First-principles data

r²SCAN gives SrAu [Pm-3m] a width of the hyperbolic range of photon energy of 0.00 eV, a chroma C* of 34, a lightness L* of 72, a redness a* of 6, a yellowness b* of 34 and a least plasma energy over polarisations of 6.18 eV.
HSE predicts that BaSi2O4(OH)2·2H2O [P21/c] has a calculated least direct gap of 7.02 eV.
r²SCAN+rVV10 gives Sn5CdTe6 [P3m1] a volume of 33.0 Å³/atom.
HSE gives CsCu2Br3 [Cmcm] a calculated band gap of 3.09 eV. In experiments on it, the optical gap is 3.89 eV (powder, photoluminescence excitation peak at room temperature).
r²SCAN predicts that HfTiCH2 [P3m1] has a volume of 9.3 Å³/atom.
r²SCAN predicts that AgFeNa2As2 [P-4m2] has a formation energy of -0.33 eV/atom.
r²SCAN gives tetragonal YPO4 an electronic permittivity by r2SCAN of 3.12.
GGA-PBEsol predicts that Cu3LiS8 [R-3] (wavelength: 633, thickness: 10) has a least plasma energy over polarisations of 3.49 eV, a ratio of the second-greatest to the greatest of the three principal plasma energies of 1, a reflectance at 633 nm of 12 %, a plasmonic quality −ε1/ε2 at 633 nm of 0.00, a lightness L* of 48 and a redness a* of -2.
r²SCAN gives FeNbB [P-62m] a net magnetic moment of 0.12 μB/atom.
r²SCAN predicts that Be5Rh [F-43m] has a formation energy of -0.39 eV/atom.
r²SCAN predicts that Rh6MnLi4P6 [Im-3m] has a largest atomic moment of 3.06 μB, a magnetisation of 0.00 T, a size of the spin polarisation at Fermi level of 0.0 % and a lead of parallel spins over the best other order of -49 meV per magnetic atom.
r²SCAN, averaged at 300 K gives Cd2MgTeO6 [P2_1/c] a mean hole mass of 2.83 mₑ.
PBEsol, harmonic gives NiYbGeF [P4/nmm] a lowest optical phonon at Γ (negative if imaginary) by PBEsol of 77 cm⁻¹, a highest phonon at Γ without the LO shift by PBEsol of 302 cm⁻¹, a lowest phonon among the waves that double the cell (negative if imaginary) by PBEsol of 49 cm⁻¹, a most imaginary phonon (negative, or 0 if there is none) by PBEsol of 0 cm⁻¹, a top of the phonon spectrum by PBEsol of 308 cm⁻¹ and a mean phonon frequency by PBEsol of 175 cm⁻¹.
r²SCAN+rVV10 predicts that TaHg3OF5 [P1] has a volume of 19.4 Å³/atom.
r²SCAN gives CrB-type MnB a volume of 8.3 Å³/atom. When MnB (Pnma) is measured, the volume is 8.59 Å³/atom (300 K, diffraction).
r²SCAN predicts that Zr5Sb3As [P6_3/mcm] has a net magnetic moment of 0.00 μB/atom.